Computed values

Calculations on CdPb$_{3}$Te$_{4}$ (space group R$\bar{3}$m) with GFN1-xTB (tight binding) yield a Hill shear modulus of 27.62 GPa, a Hill Young's modulus E$_{H}$ of 74.00 GPa, an elastic modulus C$_{11}$ of 116.2 GPa, an elastic modulus C$_{12}$ of 48.35 GPa, an elastic modulus C$_{13}$ of 67.25 GPa and an elastic modulus C$_{33}$ of 93.64 GPa.
Calculations on pyrochlore V$_{2}$Lu$_{2}$O$_{7}$ (under 4 GPa) with DFT-PBEsol yield an average volume per atom of 10.7 Å³/atom.
With WC, we obtain for Ta3NbMo2 (space group I4/mmm) (I4/mmm order with 56% unlike pairs) a DOS within ~0.4 eV of E$_{F}$ of 1.000 states/eV per atom.
With MS-PBEl, we obtain for WTa$_{2}$B$_{6}$ (space group R$\bar{3}$m) (under uniaxial strain of +2% in the [11$\bar{2}$0] direction, other dimensions fixed) a DOS within ~0.2 eV of E$_{F}$ of 0.363 states/eV per atom, a strain-induced change in total energy of 6.496 meV atom⁻¹ and a uniaxial tensile stress (negative in compression) of 11.52 GPa.
With hybrid DFT (HSE06), we obtain for MgIr2Sn2 (space group P-3m1) an incompressibility of 144 GPa.
Calculations on C$_{9}$H$_{5}$N (space group P$\bar{1}$) with r2SCAN+rVV10 yield a directional harmonic mean hole mass ⟨1/m$_{h}$*⟩⁻¹ of 3.053 m_e.
Calculations on ordered NbW$_{0.5}$Mo$_{0.5}$ (space group P4/mmm) with PET-OMat-S (machine-learned potential) yield an incompressibility of 220 GPa.
With rVV10, we obtain for C$_{3}$H$_{6}$N$_{2}$S (space group P2$_{1}$/c) an average volume per atom of 9.3 Å³/atom. In the lab, it shows a volume of 9.55 Å³/atom (120 K, diffraction).
With MS0, we obtain for PdUSb$_{2}$ (space group P4/nmm) (remark: not the ground state) a total magnetic moment per atom of 0.48 μB per atom.
With DFT-PBEsol, we obtain for CuGdF$_{6}$ (space group R$\bar{3}$m) (at the lattice parameters of LaCuF$_{6}$) (remark: doubtful) an average electron effective mass of 1.02 m_e.
With hybrid DFT (HSE06), we obtain for NbMo2SiN2 (space group P4mm) a DOS within ~0.2 eV of E$_{F}$ of 0.419 states/eV per atom.
Calculations on C16 CuAl$_{2}$ (uniaxially strained by -2.25% along [100]) with DFT-PBEsol yield a DOS within ~0.2 eV of E$_{F}$ of 0.342 states/eV per atom, a strain-induced change in total energy of 3.425 meV atom⁻¹ and a uniaxial tensile stress (negative in compression) of -3.066 GPa.
With DFT-PBEsol, we obtain for CrAs$_{2}$S$_{4}$ (space group P$\bar{1}$) a total magnetic moment per atom of 0.00 μB per atom.
With DFT-PBEsol, we obtain for Ba$_{4}$AsTe$_{2}$Br (space group I4/mmm) (at the lattice parameters of Ba$_{4}$SbTe$_{2}$Br) an incompressibility of 26 GPa.
Calculations on ordered In$_{0.125}$Ga$_{0.375}$Al$_{0.5}$As (space group C2) (under 1.5 GPa) with DFT-PBEsol yield a calculated minimum direct energy gap of 0.879 eV.
With AM05, we obtain for CoPt5 (space group C2/m) (at 16 GPa) a DOS within ~0.2 eV of E$_{F}$ of 1.317 states/eV per atom, a spin polarization near E$_{F}$ of -20.57 % and a maximum site-projected spin moment of 1.955 Bohr magnetons.
With PET-OMAD-S (machine-learned potential), we obtain for LiPt$_{3}$Sr$_{2}$Sb$_{4}$ (space group P$\bar{4}$m2) an E$_{form}$ of -0.79 eV atom⁻¹.
With DFT (r2SCAN), we obtain for CoRu$_{5}$Mn$_{2}$ (space group P3m1) a ρ of 10.39 g/cc, an average nearest-neighbor distance ⟨d$_{NN}$⟩ of 2.591 Å, a unit cell dimension a of 2.716 Å, a lattice parameter c of 16.87 Å and an average nearest-neighbor distance at the 12-coordinate Ru site of 2.674 Å.
Calculations on Ni$_{2}$Mg$_{2}$Si$_{3}$ (space group C2/m) (uniaxially strained by -1% along [100]) with PET-OMAD-S (machine-learned potential) yield an average volume per atom of 13.8 Å³/atom.
Calculations on FeMnLu$_{3}$Sb$_{3}$O$_{14}$ (space group R$\bar{3}$m) with DFT (r2SCAN) (remark: not the ground state) yield an average volume per atom of 12.1 Å³/atom.
With hybrid DFT (HSE06), we obtain for ZnLaPO (space group R$\bar{3}$m) a calculated minimum direct energy gap of 1.993 eV and a directional harmonic mean hole mass ⟨1/m$_{h}$*⟩⁻¹ of 0.397 m_e. In experiments on ZnLaPO (P4/nmm), the band gap is 1.5 eV (approximate).
Calculations on Cu$_{2}$Ni$_{7}$ (space group P$\bar{3}$1m) (under 12 GPa) with LDA (VWN) yield a DOS within ~0.2 eV of E$_{F}$ of 1.487 states/eV per atom, a spin polarization near E$_{F}$ of -68.62 % and a maximum site-projected spin moment of 0.506 Bohr magnetons.
With TPSS, we obtain for ZrWN2 (space group P-6) a DOS within ~0.4 eV of E$_{F}$ of 0.174 states/eV per atom.
Calculations on ZnAg$_{2}$Au$_{3}$ (space group Cmmm) (uniaxially strained by -0.5% along [100]) with DFT (r2SCAN) yield a DOS within ~0.4 eV of E$_{F}$ of 0.261 states/eV per atom, a strain-induced change in total energy of 0.079 meV atom⁻¹ and a uniaxial tensile stress (negative in compression) of -0.122 GPa.